With PBE, we obtain for orthorhombic Ba3Cr4Mn2As6 (Immm, #71) a density of 5.98 g/cm³, an energy above competing phases of 6 meV/atom, a cohesive energy of 3.75 eV/atom and a states at Fermi level of 0.50 per eV per atom.
Calculations on monoclinic Cs3TlTeS (P21/m, #11) with optB86b-vdW yield a volume of 40.8 Å³ per atom.
Calculations on cubic K2FeIO6 (Fm-3m, #225) with r2SCAN yield a formation energy of -1.20 eV per atom.
Calculations on hexagonal RbNaTe (P63/mmc, #194) with r2SCAN yield a density of 3.47 g/cm³, an energy above competing phases of 47 meV/atom and a cohesive energy of 2.53 eV/atom.
With r2SCAN, we obtain for rhombohedral Lu2ScIr2 (R-3, #148) a volume of 21.0 Å³ per atom.
With r2SCAN+U, we obtain for MnInO3 (P63/mmc) a calculated least direct gap of 1.05 eV.
Calculations on orthorhombic CuFeSe2 (Pna21, #33) with r2SCAN yield a density of 5.44 g/cm³ and a cohesive energy of 3.76 eV/atom. As measured, CuFeSe2 (eskebornite, Pm-3m) has a density of 5.44 g/cm³ (calculated from X-ray cell).
With r2SCAN+rVV10, we obtain for monoclinic In2CrTe4 (C2, #5) a density of 5.58 g/cm³, an energy above competing phases of 111 meV/atom and a cohesive energy of 3.05 eV/atom.
With r2SCAN+rVV10, we obtain for orthorhombic PdCl2 (Imma, #74) a volume of 22.0 Å³ per atom. Experimentally, PdCl2 (Pnnm) has a volume of 23.33 Å³/atom (diffraction).
Calculations on rhombohedral Ba2MgAs2O6 (R-3m, #166) with r2SCAN+rVV10 yield a volume of 15.0 Å³ per atom.
Calculations on ZrNi4Cu (F-43m) with r2SCAN yield a net magnetic moment of 0.00 μB per atom.
Calculations on orthorhombic Na2PtS2 (Cmc21, #36) with r2SCANh yield a formation energy of -1.07 eV per atom.
With r2SCAN+U, we obtain for Ti3V2F15 (P2/m) a density of 2.84 g/cm³ and an energy above competing phases of 12 meV/atom.
Calculations on Cs2AgMnTe4 (I-4m2) with r2SCAN+rVV10 yield a calculated band gap of 0.00 eV.
With r2SCAN, we obtain for perovskite NdMnO3 a density of 6.97 g/cm³, an energy above competing phases of -56 meV/atom and a states at Fermi level of 0.10 per eV per atom.
Calculations on rhombohedral SrCuIO6 (R3, #146) with r2SCAN+rVV10 yield a formation energy of -1.20 eV per atom.